Computed values

SrCaSn2O6 (P4/mmm)
functional: rigid-ion Morse (force field)
remark: without LO-TO splitting
ω_max(Γ): 836 cm⁻¹

Mg3Cd3S4Se2 (P3m1)
functional: PET-OMAD-S (machine-learned potential)
Voigt–Reuss–Hill shear modulus: 15.05 GPa
polycrystalline Young's modulus (Hill): 41.30 GPa
elastic constant C11: 75.54 GPa
elastic constant C12: 47.14 GPa
elastic constant C13: 39.19 GPa
elastic constant C33: 82.42 GPa

intermetallic Ni2CuAl (#123)
functional: r2SCAN
lowest ω_opt(Γ) (< 0 if imaginary): 182.0 cm⁻¹

Rb2GeBr2I2 (#139)
functional: r2SCAN
formation energy: -1.40 eV atom⁻¹

Lu3In3Se2S4 (P1)
functional: PBEsol
S-wave velocity of the polycrystalline material: 1.719 km s⁻¹
θD from elastic constants: 195.5 K

Ta4Co3Ir3Al6 (Fmm2), Fmm2 order with 75% unlike pairs
functional: r2SCAN
magnetic moment: 0.35 μB/atom

intermetallic Nb11Ta (#65)
functional: PBEsol
lowest ω_opt(Γ) (< 0 if imaginary): 97.67 cm⁻¹

magnesium lanthanum telluride MgLa2Te4 (#166)
functional: r2SCAN+D3(BJ)
calculated smallest direct gap: 2.116 eV

2H-tantalum disulfide
functional: r2SCAN+D3(BJ)
mean atomic volume: 19.6 Å3/atom
experiment: volume 19.18 Å³/atom (diffraction)

La2YBiO4Te2 (#38), uniaxially strained by -2% along [010]
functional: r2SCAN
longest O bond length in the first coordination shell: 2.381 angstrom
avg. transverse strain εT: 0.567 %

titanium dichloride (#42), under biaxial strain of +1% in the (010) plane, other dimensions fixed
functional: LDA
remark: doubtful
conduction-band effective mass: 1.01 m0

In7AlAs2Sb6 (#6)
functional: r2SCAN
crystallographic density Dx: 5.431 g/cc
average distance from each atom to its closest neighbor: 2.712 angstrom
a-axis lattice constant: 9.044 angstrom
cell length b: 4.527 angstrom
cell length c: 12.78 angstrom
conventional unit cell angle β: 90.09 °

hafnium tantalum carbide HfTaC2 (#166), under biaxial strain of -3% in the (10-10) plane, other dimensions fixed
functional: PET-OMat-S (machine-learned potential)
strain energy: 47.54 meV per atom
direction-averaged in-plane stress σip (positive for tension): -23.02 GPa

intermetallic FeIrMnGa (#216)
functional: PBEsol
magnetic moment: 1.47 μB/atom

Mg2ScBiO6 (R3)
functional: HSE06
calculated bandgap energy: 3.74 eV

BaSrSTe (#160)
functional: PBEsol
remark: without LO-TO splitting
ω_max(Γ): 179 cm⁻¹